rhombohedral Sc3N2 [No. 166] by vdW-DF3-opt2 => average DOS within approximately ±0.2 eV of the Fermi level 0.611 states/eV per atom
tetragonal In4GaN5 [No. 119] by HSE06 => theoretical electronic band gap 0.79 eV [expt.: Ga0.2In0.8N (alloy, P63mc): band gap = 0.98 eV (film, 10 K, photoluminescence)]
Cd3HgZn2Te3Se3 [Cm] by HSE06 => density ρ 5.943 g/cc, mean nearest-neighbor separation 2.600 Å, lattice parameter along the a axis 19.21 Å, b 4.396 Å, length of lattice vector c 8.748 Å, angle β between the conventional lattice vectors a and c 103.0 °
orthorhombic Ag2RbKO4 [No. 38] by r²SCAN => average volume per atom 20.0 Å³ per atom
BaCd2O3 [Immm] by GGA-PBEsol => wavenumber of the lowest-lying optical phonon at the Brillouin zone centre (negative if imaginary) -161.7 cm^-1
tetragonal Bi2O2BrI [No. 99] by rev-vdW-DF2 (remark: doubtful) => hole effective mass (harmonic mean over directions) 0.702 m0
tetragonal BiZn2Ba2SbF2 [No. 99] by GGA-PBEsol => wavenumber of the lowest-lying optical phonon at the Brillouin zone centre (negative if imaginary) 25.33 cm^-1
rhombohedral BiSb3S2Te4 [No. 160] by TASK => hole effective mass (harmonic mean over directions) 0.240 m0